Simulation summary

Experimentally, Si (phase not stated) has a density of 2.33 g/cm³ (p+ diffused layer). We ran PBE on tetragonal silicon in I4/mmm (initial space group I4/mmm) and found that its ρ_calc is 3.199 g cm⁻³, its average nearest-neighbor distance ⟨dNN⟩ is 2.650 Å, its unit-cell parameter a is 3.317 Å, its c-axis lattice parameter is 2.650 Å and its minimum pair distance r_min around Si sites is 2.650 Å.
When hexagonal InGaS2 in P-6m2 is calculated with PBE+D3(BJ) (remark: without LO-TO splitting), the ω_max(Γ) is 332 cm^-1.
We ran MACE-MPA-0 (machine-learned potential) on tetragonal MnCoNi6 in P4/mmm and found that its incompressibility is 194 GPa.
When cubic In3Bi in Fm-3m (lattice parameters set to Li3Bi values) is calculated with PBE (remark: without LO-TO splitting), the ω_max(Γ) is 168 cm^-1.
We ran rigid-ion Morse (force field) on tetragonal BaCaSn2O6 in P4/mmm (remark: without LO-TO splitting) and found that its ω_max(Γ) is 790 cm^-1.
When Ga4PAs2Sb in Pmm2 is calculated with PBE, the mean atomic volume is 24.4 Å³ per atom.
We ran PBE on orthorhombic Fe4O3F5 in Amm2 (uniaxial strain ε = -0.75% along [010]) (remark: doubtful) and found that its density of states within about 0.4 eV of the Fermi energy is 0.354 states/eV per atom and its spin polarisation near the Fermi level is -6.07 %.
When monoclinic CrTiCN in Cm is calculated with PBEsol, the density of states within about 0.4 eV of the Fermi energy is 0.396 states/eV per atom and the largest single-site spin moment (m_max) is 1.491 μ_B.
We ran mBJ on monoclinic MgCd2Zn3O6 in Cm (+3.6% (100) biaxial strain, out-of-plane dimension fixed) and found that its hole effective mass (harmonic mean over directions) is 1.184 m0.
We ran PET-OMat-S (machine-learned potential) on orthorhombic Hf2Ti7 in Amm2 and found that its mean atomic volume is 18.3 Å³ per atom.
We ran r2SCAN on a freestanding sheet of SnSb2Te4 (+1.5% equibiaxial in-plane strain) and found that its ΔE vs. the undeformed cell is 3.493 meV/atom and its average in-plane stress (tensile positive) is 1.543 N/m.
We ran r2SCAN+rVV10 on hexagonal ruthenium diselenide in P63/mmc and found that its density of states within about 0.2 eV of the Fermi energy is 0.854 states/eV per atom and its ΔE relative to the pyrite structure is 369.8 meV/atom.
When tetragonal CuSnO2 in P4mm is calculated with PBE+D3(BJ), the mean atomic volume is 15.1 Å³ per atom.
We ran PBEsol on monoclinic hafnium titanate in C2/m (uniaxial strain ε = +1.5% along [010]) and found that its calculated min. direct gap is 2.930 eV.
When monoclinic NbW2Mo in P2/m is calculated with r2SCAN, the shortest Mo–neighbor distance in the first coordination shell is 2.757 Å and the longest Mo–neighbour distance in the first coordination sphere is 2.766 Å.
We ran WC on Pb2HfTiO6 in Pmm2 (remark: doubtful: it includes the strain energy of another functional's geometry) and found that its ΔEf is -2.45 eV/atom.
We ran PBEsol on orthorhombic potassium zirconate in Pnma (shear strain of +2.25% between the [001] and [010] directions) and found that its calculated electronic band gap is 3.77 eV.
In the lab, V (bcc, Im-3m) shows a density of 6.09 g/cm³ (293 K). We ran PBEsol on hcp V in P63/mmc and found that its ρ_calc is 6.303 g cm⁻³, its average nearest-neighbor distance ⟨dNN⟩ is 2.587 Å, its unit-cell parameter a is 2.587 Å, its c-axis lattice parameter is 4.632 Å and its V-site bond length averaged over the 12 nearest neighbours is 2.671 Å.
In experiments on BaTiO3 (P4mm), the electronic permittivity is 5.3 (tetragonal perovskite, single crystal, ellipsometry), the refractive index is 2.3 (tetragonal, mean index) and the size of the birefringence is 0.055 (tetragonal, single crystal, at 589 nm, 298 K). When tetragonal barium titanate in P4mm is calculated with PBEsol, the minimum optical phonon frequency ω_min at the Γ point (imaginary modes negative) is -110.1 cm^-1, the ⟨ε∞⟩ is 6.280, the long-wavelength refractive index n∞ averaged over polarisation directions is 2.506 and the ne − no is -0.133.
When rhombohedral Pd5PbSn in R3m is calculated with PBE, the ρ_calc is 11.04 g cm⁻³, the average nearest-neighbor distance ⟨dNN⟩ is 2.685 Å, the unit-cell parameter a is 4.562 Å, the c-axis lattice parameter is 21.47 Å and the Sn-site bond length averaged over the 11 nearest neighbours is 2.947 Å.
In experiments on MgSiN2 (Pna21), the bulk modulus is 184 GPa (powder). We ran PET-OMat-S (machine-learned potential) on trigonal magnesium silicon nitride in P3m1 and found that its incompressibility is 145 GPa.
When WMo3Ni2Pt2 in Pmm2 is calculated with PBEsol, the ρ_calc is 14.55 g cm⁻³, the average nearest-neighbor distance ⟨dNN⟩ is 2.667 Å, the unit-cell parameter a is 4.344 Å, the cell parameter along the b axis is 5.356 Å, the c-axis lattice parameter is 4.804 Å and the Ni-site bond length averaged over the 12 nearest neighbours is 2.696 Å.
When HfTiNb2N4 in P2/m (+0.5% uniaxial strain along [001]) is calculated with PET-OMat-S (machine-learned potential), the ΔE vs. the undeformed cell is 0.195 meV/atom and the σ (uniaxial, tension positive) is 1.166 GPa.
We ran PET-OMat-S+D3(BJ) (machine-learned potential) on rhombohedral TiVO3 in R3c and found that its mean atomic volume is 10.7 Å³ per atom.
In the lab, unstrained NiSi2 (Fm-3m) shows a volume of 13.17 Å³/atom (diffraction). When CaF2-type nickel disilicide ((111)-plane biaxial strain: +1%) is calculated with SevenNet-l3i5 (machine-learned potential), the mean atomic volume is 13.5 Å³ per atom.
When monoclinic Sn2GeC in Cm is calculated with MS2 (remark: doubtful: it includes the strain energy of another functional's geometry), the ΔEf is 0.77 eV/atom.
We ran MACE-MPA-0 (machine-learned potential) on orthorhombic Al4P2BiSb in Pmm2 (+2.4% uniaxial deformation along [010], cell otherwise fixed) (remark: without LO-TO splitting) and found that its ω_max(Γ) is 346 cm^-1.
When tetragonal Pb2BiTaO6 in P4/mmm (pressurized to 12 GPa) is calculated with PBEsol, the density of states within about 0.2 eV of the Fermi energy is 0.202 states/eV per atom.
We ran PBE on GaAlN2 in P3m1 (-1.5% uniaxial strain along [1-100]) and found that its ΔE vs. the undeformed cell is 2.469 meV/atom and its σ (uniaxial, tension positive) is -4.310 GPa.
When rhombohedral CuAg7O4 in R-3m ((10-10)-plane biaxial strain: -2%) is calculated with BLYP+D3(BJ), the ΔE vs. the undeformed cell is 0.045 meV/atom and the ⟨σ∥⟩ (tension positive) is -0.065 GPa.
When Ruddlesden-Popper Sr2TiO4 in I4/mmm (at 4 GPa) is calculated with PET-OMat-S (machine-learned potential), the incompressibility is 145 GPa.
We ran PBEsol on ScTaO4 in P-4m2 and found that its ΔEf is -3.17 eV/atom.